DFT results

- monoclinic Sc4GaAl3N8 (Pm, monoclinic), under uniaxial strain of +2% in the [100] direction, other dimensions fixed: DFT-PBEsol hole mass (harmonic mean over directions) 0.315 m_e, energy relative to the unstrained cell 5.346 meV/atom, uniaxial stress, positive in tension 8.654 GPa
- gold: SevenNet-l3i5 (machine-learned potential) longitudinal speed of sound in a polycrystal 2.904 km/s, transverse speed of sound in a polycrystal 0.739 km/s, elastic Debye temperature 95.60 K; vs lab value: longitudinal speed of sound 3240 m/s (293 K, hard-drawn), transverse speed of sound 1.2 km/s (polycrystal, 295 K), Debye temperature 170 K (approximate)
- hexagonal molybdenum diboride (P6_3/mmc, hexagonal), at p = 4 GPa: PW91 density of states within about 0.4 eV of the Fermi level 0.292 states/eV per atom
- orthorhombic GaAl2Sb3 (Imm2, orthorhombic): DFT-PBEsol volume 29.1 Å³/atom
- monoclinic AlGaPAs (Pm, monoclinic): DFT-PBEsol (remark: doubtful) hole mass (harmonic mean over directions) 0.216 m_e
- monoclinic B4P2AsSb (Cm, monoclinic): DFT (r2SCAN) lowest optical phonon at the zone centre (negative if imaginary) 141.6 cm⁻¹
- beta-silicon nitride: HSE06@PBE computed band gap 5.78 eV; vs lab value: Si3N4 (amorphous): band gap 5.0 eV (approximate value)
- hexagonal HfZr (P-6m2, hexagonal), at p = 4.5 GPa: DFT-PBE (remark: doubtful) mean Fermi velocity 3.100 10⁵ m/s
- ZrTiO4 (I-4m2), +3% biaxial strain in the (001) plane: GW (G0W0@PBE) computed smallest direct gap 3.842 eV; vs lab value: unstrained ZrTiO4 (alloy, Pbcn): band gap 3.65 eV (diffuse reflectance at room temperature)
- orthorhombic GaAl3As4 (Amm2, orthorhombic), +3% [100] uniaxial strain: r²SCAN+D3(BJ)-ATM computed smallest direct gap 1.341 eV; vs lab value: unstrained Ga0.25Al0.75As (alloy, F-43m): smallest direct gap 2.42 eV (300 K, Schottky barrier photoresponse)
- orthorhombic Sr2SnS4 (Ama2, orthorhombic), +2.4% biaxial (010) strain at constant perpendicular cell length: mBJ hole mass (harmonic mean over directions) 1.374 m_e
- trigonal InGaSb2 (P3m1, trigonal): DFT (LDA) elastic constant C44 21.92 GPa
- orthorhombic HfTi3O8 (Cmmm, orthorhombic), +3% equibiaxial strain in (100): GLLB-SC computed smallest direct gap 3.979 eV
- aluminum arsenide: GW (G0W0@LDA) computed band gap 1.90 eV; vs lab value: band gap 2.16 eV
- trigonal Ru4Ir (P-3m1, trigonal): r²SCAN+rVV10 computed band gap 0.00 eV
- PtTaVS6, sheet: DFT (LDA) formation energy -0.76 eV/atom